* LiCrO2 in C2/m: SCAN volume per atom 8.7 Å³ per atom [experiment: LiCrO2 (R-3m): volume = 8.76 Å³/atom (diffraction)]
* Cs2AgBiBr6 in P4/mmm, P4/mmm ordered phase, 67% dissimilar pairs: DFT (PBEsol) volume per atom 35.4 Å³ per atom
* Al2AsSb in P3m1, (0001) biaxial strain, ε = -3%: WC volume per atom 24.8 Å³ per atom
* In3P2Sb in C2221: vdW-DF-cx volume per atom 29.0 Å³ per atom
* Zn4Te2SSe in Amm2: PBE+D3 volume per atom 24.9 Å³ per atom
* SrZrPd2Sb2 in R3m: DFT (PBEsol) volume per atom 23.7 Å³ per atom
* PbSnAs2 in R3m: PBE+D3(BJ) volume per atom 33.6 Å³ per atom
* Ru3Pt in Pmm2, uniaxial strain ε = +0.8% along [010]: DFT (PBEsol) volume per atom 13.8 Å³ per atom
* Cd3Sb2 in Pn-3m: DFT (PBE) volume per atom 32.3 Å³ per atom
* Hf8Si7Ge in C2/m: PET-MAD-S 1.6 (machine-learned potential) (remark: doubtful: it relaxed to a cell whose proportions differ from the given one's by over 8%) volume per atom 17.8 Å³ per atom
* TiAl in P-6m2, -0.8% biaxial strain in the (11-20) plane: DFT (r2SCAN) volume per atom 16.4 Å³ per atom
* Ga2NAs in P3m1, (0001) biaxial strain, ε = +1.2%: PET-MAD-S 1.6 (machine-learned potential) volume per atom 17.0 Å³ per atom
* FePt3Co2 in Pmmm: DFT (PBE) volume per atom 13.7 Å³ per atom
* GeSc2Se2Te2 in Pmm2, (010) biaxial strain, ε = +1.5%: SevenNet-0 (machine-learned potential) volume per atom 27.4 Å³ per atom
* PbSi4CGe4 in R3m, at 6 GPa: rev-vdW-DF2 volume per atom 19.0 Å³ per atom
* CdHgSe2 in P-4m2, (001) biaxial strain, ε = +1%: DFT (PBE) volume per atom 30.4 Å³ per atom
* LaIn3 in Pm-3m: DFT (PBE) volume per atom 27.8 Å³ per atom
* Mg4TiSnO8 in F-43m: rigid-ion Morse (force field) volume per atom 11.2 Å³ per atom
* Cd2Zn2S3Se in P3m1, (0001) biaxial strain, ε = -3%: Stillinger-Weber (force field) volume per atom 22.1 Å³ per atom
* Ni5Zn4Ga in P4/m, uniaxial strain ε = -3.6% along [001]: DFT (r2SCAN) volume per atom 11.6 Å³ per atom
* ZnO in F-43m: PET-OMAD-S (machine-learned potential) volume per atom 11.8 Å³ per atom [experiment: ZnO (P63mc): volume = 11.90 Å³/atom (298 K, diffraction)]
* cubic perovskite LaAlO3, uniaxial strain ε = -1.5% along [110]: r²SCAN+D3(BJ) volume per atom 10.7 Å³ per atom [experiment: unstrained LaAlO3 (Pm-3m): volume = 11.11 Å³/atom (diffraction)]
* WMo3N4 in P63mc, (0001) biaxial strain, ε = -1%: DFT (r2SCAN) volume per atom 9.9 Å³ per atom
* FeCoPd2 in Fm-3m: PET-OMat-S (machine-learned potential) volume per atom 13.8 Å³ per atom
* TiGeSi in C2/c, -1.6% biaxial strain in the (001) plane: PET-MAD-S 1.6 (machine-learned potential) volume per atom 14.5 Å³ per atom
* Co2P in Pnma: DFT (LDA) volume per atom 10.0 Å³ per atom [experiment: volume = 10.92 Å³/atom (diffraction)]
* NaMnVF6 in P42nm, +1% biaxial strain in the (001) plane: CHGNet 0.3.0 (machine-learned potential) volume per atom 13.6 Å³ per atom
* AlBN2 in R3m, uniaxial strain ε = +1% along [0001]: DFT (LDA) volume per atom 8.0 Å³ per atom
* LaPt5 in P6/mmm: DFT (r2SCAN) volume per atom 18.7 Å³ per atom [experiment: volume = 18.42 Å³/atom (diffraction)]
* La3AgSiS7 in P63, -0.75% uniaxial strain along [0001]: DFT (r2SCAN) volume per atom 23.0 Å³ per atom [experiment: unstrained La3AgSiS7 (P63): volume = 22.67 Å³/atom (293 K, diffraction)]
* CoNiSi4 in R-3m: DFT (LDA) volume per atom 12.3 Å³ per atom
* Sb2STe2 in C2/m: PET-OMat-S+D3(BJ) (machine-learned potential) volume per atom 29.4 Å³ per atom